Simulation summary

r²SCAN predicts that ScZrW₄ [F-43m] ((111)-plane biaxial strain: -2.25%) has a volume of 17.9 Å³/atom.

GGA-PBEsol predicts that Sr₂SiGeN₄ [I-4] has a volume of 13.6 Å³/atom.

PET-OMat-S (machine-learned potential) predicts that VNi [Pm-3m] has a volume of 12.3 Å³/atom.

GGA-PBEsol predicts that Ga7AlN5As3 [P3m1] (-4.5% biaxial strain in the (0001) plane) has a volume of 14.0 Å³/atom.

r2SCAN+D3(BJ) predicts that RbBrF₂ [R-3m] ((0001)-plane biaxial strain: -0.75%) has a volume of 26.4 Å³/atom.

GGA-PBEsol gives T2-MgAl2C2 [P-3m1] a volume of 11.4 Å³/atom. As measured, it has a volume of 11.49 Å³/atom (298 K, diffraction).

PET-MAD-S 1.6 (machine-learned potential) predicts that AgPdSn₂ [P4/mmm] has a volume of 20.4 Å³/atom.

vdW-DF3-opt1 predicts that Zr₄InO₂Se [P-6m2] has a volume of 16.5 Å³/atom.

r²SCAN gives KHI2 [I4/mcm] (+3% biaxial strain in the (001) plane) a volume of 36.3 Å³/atom.

PET-OMat-S (machine-learned potential) predicts that K3VO4 [I-42m] has a volume of 21.0 Å³/atom. Experiment gives K3VO4 (I-42m) a volume of 17.82 Å³/atom (diffraction).

PET-OMat-S (machine-learned potential) predicts that AgAuIn2 [P-3m1] has a volume of 23.8 Å³/atom.

r²SCAN gives InGa₂AlAs₄ [P3m1] a volume of 24.2 Å³/atom.

PET-OMAD-S (machine-learned potential) gives FeNi₃Al₄ [P4/mmm] ((100)-plane biaxial strain: +1.2%) a volume of 11.7 Å³/atom.

r²SCAN gives WRuIr2 [Cmcm] a volume of 14.3 Å³/atom.

r2SCAN+D3(BJ) gives POF [P2₁] a volume of 15.1 Å³/atom.

TPSS predicts that LuCoH₆ [R-3m] (remark: doubtful: the cell may not be fully relaxed) has a volume of 6.4 Å³/atom.

PET-MAD-S 1.6 (machine-learned potential) predicts that In₂GaAl₂Sb₅ [I-4m2] has a volume of 31.5 Å³/atom.

HSE gives Ti₃Sn [Pm-3m] a volume of 17.8 Å³/atom.

TM gives CoB [Pnma] (-3% biaxial strain in the (010) plane) a volume of 7.3 Å³/atom. In experiments on unstrained CoB (Pnma), the volume is 7.86 Å³/atom (diffraction).

rMS-RPBEl predicts that Rb₂NaAgTiSe₄ [C222] (at a pressure of 2 GPa) has a volume of 30.7 Å³/atom.

HSEsol predicts that TaP₂ [Immm] has a volume of 15.6 Å³/atom.

r²SCAN predicts that TiCuAl₆ [Cmmm] has a volume of 15.5 Å³/atom.

r²SCAN gives Mg₆TiNb₂Pb₃ [C2/m] a volume of 20.4 Å³/atom.

r²SCAN predicts that PbAl₂HfSe₆ [R-3] has a volume of 26.7 Å³/atom.

GGA-PBEsol gives Au2AgIn [I4/mmm] a volume of 17.8 Å³/atom.

r²SCAN gives Mg3Hg4S5Se2 [R3m] a volume of 25.6 Å³/atom.

HISS gives NbCr3C4 [Pm-3m] a volume of 9.7 Å³/atom.

LAK predicts that Ti₂Ag [I4/mmm] (-1.5% strain applied along the [001] axis) has a volume of 18.0 Å³/atom.

vdW-DF-cx predicts that SbOBr [P4/nmm] has a volume of 19.8 Å³/atom.

PET-MAD-S 1.6 (machine-learned potential) gives SrZrF₆ [P312] a volume of 18.1 Å³/atom.

HSE gives KAlS₂ [P-4m2] a volume of 26.1 Å³/atom.

PET-OMat-S (machine-learned potential) predicts that In₃Ga₂P₄Sb [R3m] has a volume of 25.9 Å³/atom.